First-principles data

* AuSi15C16 (Cm): r2SCAN magnetization M 0.0 Bohr magnetons per atom
* K-Ag compound K3Ag2 (C2/c, no. 15): r2SCAN shear elastic modulus 5 GPa, Young's modulus 13 GPa
* Ag2 Ga2 Se3 Te1 (C2, no. 5): r²SCAN+rVV10 compression modulus 56 GPa
* Hg-Sn-Bi compound HgSnBi2 (Pmmn, no. 59): r²SCAN+rVV10 equilibrium crystal shape (ECS) elongation 1.07, particle flatness (Wulff model) 1.071, dominant facet family's share of the equilibrium crystal shape (ECS) area 17 %, mean specific surface energy of the Wulff polyhedron 0.50 J/m^2, formation energy of a 5-nanometer particle 0.207 eV atom⁻¹, Wulff shape sphericity Ψ 0.96
* Ta-Ru-Rh compound Ta5Ru6Rh (Immm, no. 71), Ge at infinite dilution: r2SCAN Ge solution enthalpy -1.48 eV, ΔH_sol(Ge) at saturation -0.86 eV, relaxation volume of the Ge solute -5.9 Å3
* strontium phosphide Sr3P2 (R-3, no. 148): HSE06 magnetization M 0.0 Bohr magnetons per atom
* Ba15 Mg1 O48 Ti4 Zr12 (Cm, no. 8): r²SCANh magnetization M 0.0 Bohr magnetons per atom
* α-PbO (P4/nmm, no. 129): HSE06+D3 E_f -1.1 eV atom⁻¹ [expt.: formation enthalpy = -52.4 kcal/mol, or -1.136 eV/atom (red, II)]
* NdCu4Si2 (P42/mnm): r2SCAN net transport spin polarization along the majority-spin direction 0.00 %, minimum plasma energy ħω_p over all directions 3.44 eV, largest principal value of the plasma frequency tensor 4.90 eV, electron mean free path–resistivity product λρ_0 17.0 10⁻¹⁶ Ω m², resistivity–mean free path product along the most favorable axis 11.7 10⁻¹⁶ Ω m², product of bulk resistivity and mean free path along the least favourable axis 22.1 10⁻¹⁶ Ω m²
* cobalt platinum selenide CoPt15Se16 (Fmmm, no. 69): r2SCAN compression modulus 115 GPa
* manganese iron boride MnFeB3 (Cmcm, no. 63), (1 3 1)-oriented surface: r2SCAN workfunction 4.9 eV
* Hf-Ni-Al compound HfNiAl (P-62m, no. 189): r2SCAN compression modulus 158 GPa
* Ru2IrO6 (P321): r2SCAN compression modulus 250 GPa
* Cu1 H48 Mn8 Na7 Sr8 (Imm2, no. 44): HSE06 (remark: the magnetic order is undecided) maximum local magnetic moment 1.61 Bohr magnetons, Js 0.11 T, energy advantage of parallel spin alignment over the best alternative arrangement -4 meV per magnetic atom
* cadmium zinc selenide CdZnSe2 (P-4m2, no. 115): HSE06 computed energy band gap 1.8 eV [expt.: CdZnSe2 (alloy, F-43m): band gap = 2.1 eV (experimental value quoted from Adachi's 2009 compilation)]
* copper zinc aluminum sulfide CuZn2AlS4 (I-42m, no. 121): the study of doping limits (r²SCAN, against HSE06's band edges) depth of the n-type pinning level below the bottom of the conduction band 1.13 eV, lowest Fermi level attainable by p-type doping, referenced to the VBM 0.42 eV, min(n-type doping limit below CBM, p-type doping limit above VBM) 0.42 eV